First-principles data

According to RPBE on r2SCAN geometries, AlNi (space group Pm-3m, cubic) has a ΔE_f of -0.6 eV per atom. Experiment gives it a formation enthalpy of -120 kJ/mol (B2).
According to r2SCAN+rVV10//rev-vdW-DF2, C36 Zn2Ta (remark: not checked against measurements) has a ΔE_f of -0.2 eV per atom.
According to optB88-vdW//rev-vdW-DF2, ScBr3 (space group R-3, rhombohedral) (remark: not checked against measurements; has imaginary modes) has a ΔE_f (from solid Sc and Br₂ gas) of -2.1 eV per atom.
At the rev-vdW-DF2 level, Zn7Nb6 (space group R-3m, rhombohedral) (remark: not checked against measurements) shows a ΔE_f of -0.1 eV per atom.
At the optB88-vdW//rev-vdW-DF2 level, CoI2 (space group C2/m) (remark: not checked against measurements; open d shells are described poorly without a U) shows a ΔE_f (from solid Co and I₂ gas) of -0.3 eV per atom.
At the r2SCAN+rVV10 on rescaled r2SCAN geometries level, AlMo3 (space group Pm-3n, cubic) shows a ΔE_f of -0.2 eV per atom.
According to optB88-vdW//rev-vdW-DF2, Ni3P (space group I-4) (remark: not checked against measurements) has a ΔE_f (from solid Ni and black phosphorus) of -0.4 eV per atom.
According to optB88-vdW//rev-vdW-DF2, ZrI3 (space group P63/mcm, hexagonal) (remark: not checked against measurements; has imaginary modes) has a ΔE_f (from solid Zr and I₂ gas) of -1.3 eV per atom.
According to RPBE//rev-vdW-DF2, ReO3-type TiF3 (remark: not checked against measurements; open d shells are described poorly without a U) has a ΔE_f of -3.2 eV per atom. As measured, TiF3 (R-3c) has a formation enthalpy of -1435 kJ/mol (298 K).
At the RPBE//rev-vdW-DF2 level, ZnPd2 (space group Pnma, orthorhombic) (remark: not checked against measurements; counts from a falsely ferromagnetic state of an element) shows a ΔE_f of -0.4 eV per atom.
At the r2SCAN+rVV10//rev-vdW-DF2 level, CrB-type VB (remark: not checked against measurements) shows a ΔE_f of -0.9 eV per atom. As measured, it has a formation enthalpy of -138.49 kJ/mol (298 K).
At the RPBE//rev-vdW-DF2 level, C15 Zn2Zr (space group Fd-3m, cubic) (remark: not checked against measurements) shows a ΔE_f of -0.3 eV per atom. In experiments on it, the formation enthalpy is -148 kJ/mol (298 K).
According to rev-vdW-DF2, Nb5P3 (space group Pnma, orthorhombic) (remark: not checked against measurements) has a ΔE_f (from solid Nb and black phosphorus) of -0.9 eV per atom.
At the RPBE//rev-vdW-DF2 level, Pd8Al21 (space group I41/a) (remark: counts from a falsely ferromagnetic state of an element) shows a ΔE_f of -0.5 eV per atom.
According to optB88-vdW//rev-vdW-DF2, MoP (space group P-6m2) (remark: not checked against measurements) has a ΔE_f (from solid Mo and black phosphorus) of -0.6 eV per atom.
According to rev-vdW-DF2, Sc7P3 (space group P63mc, hexagonal) (remark: not checked against measurements) has a ΔE_f (from solid Sc and black phosphorus) of -1.0 eV per atom.
At the optB88-vdW//rev-vdW-DF2 in VASP level, orthorhombic PtSi shows a ΔE_f of -0.6 eV per atom. As measured, it has a formation enthalpy of -120 kJ/mol (298.15 K).
According to r2SCAN+rVV10//rev-vdW-DF2, ZnBr2 (space group I41/acd, tetragonal) (remark: not checked against measurements) has a ΔE_f (from solid Zn and Br₂ gas) of -1.2 eV per atom.
At the RPBE//rev-vdW-DF2 level, alpha-quartz SiO2 (space group P3221, trigonal) (remark: not checked against measurements) shows a ΔE_f of -2.6 eV per atom. Experiment gives it a formation enthalpy of -910.9 kJ/mol, or -3.147 eV/atom (low quartz (α-quartz), 298 K).
At the RPBE//rev-vdW-DF2 level, Nb4O5 (space group P42/nmc, tetragonal) (remark: not checked against measurements; open d shells are described poorly without a U) shows a ΔE_f of -2.0 eV per atom.
According to RPBE//rev-vdW-DF2, Al22Mo5 (space group Fdd2, orthorhombic) has a ΔE_f of -0.2 eV per atom.
According to RPBE//rev-vdW-DF2, Al3Zr4 (space group P6/mmm, hexagonal) has a ΔE_f of -0.5 eV per atom.
At the r2SCAN+rVV10//rev-vdW-DF2 level, tetragonal Nb4N3 (remark: not checked against measurements) shows a ΔE_f of -1.2 eV per atom.
At the rev-vdW-DF2 level, CoP2 (space group P21/c, monoclinic) (remark: not checked against measurements) shows a ΔE_f (from solid Co and black phosphorus) of -0.6 eV per atom.